| Formula | Space group | Case | expt. | Functional | Computed minimum direct band gap [eV] |
|---|---|---|---|---|---|
| GaAl4P5 | I-4 | - | - | DFT-PBE | 2.089 |
| sinoite (Si2N2O) | - | (110) face, 9.4 Å thick layer | - | PBE0@PBE | 6.136 |
| InAlPAs | P3m1 | (11-20) surface, 6.1 Å film | - | PBE+D3 | 1.206 |
| anatase HfO2 | I41/amd | (100) surface, 6.0 Å film | bulk HfO2 (monoclinic, P21/c): smallest direct gap 5.61 eV (powder, 300 K, diffuse reflectance) | DFT-PBE | 4.167 |
| CsI3 | Pnma | - | band gap 1.79 eV (single crystal) | HSE06@PBE | 2.813 |
| wurtzite LiBr | - | - | LiBr (Fm-3m): band gap 7.6 eV | DFT-PBEsol | 4.782 |
| 3R-MoSSe | - | - | - | DFT (LDA) | 1.694 |
| SnGeO4 | P21/c | - | - | DFT-PBE | 0.732 |